Cd3 Tm1 (space group Pm-3m, no. 221)
functional: LDA+U
volume: 22 Å³ per atom
observed: Cd3 Tm1 (Cmcm): volume = 22.60 Å³/atom (diffraction)

Au1 Pd1 Sn8 (space group P2/c, no. 13), 2 + 2 superlattice
functional: r2SCAN
volume: 25 Å³ per atom

Nb1 S2 (space group R3m, no. 160)
functional: LDA
volume: 18 Å³ per atom

Au1 In3 La1 (space group I4mm, no. 107)
functional: r2SCAN
volume: 25 Å³ per atom

Ga1 La1 Te2 (space group Pmn21, no. 31)
functional: PBEsol
volume: 28 Å³ per atom

Au1 Ba2 Pt1 (space group R3m, no. 160)
functional: r2SCAN
volume: 40 Å³ per atom

ZrScCu2Si2 (space group Pmn21), 2 + 2 superlattice
functional: r2SCAN
volume: 16 Å³ per atom

AuCuCoSn (space group Pmmm)
functional: SevenNet-0 (machine-learned potential)
volume: 16 Å³ per atom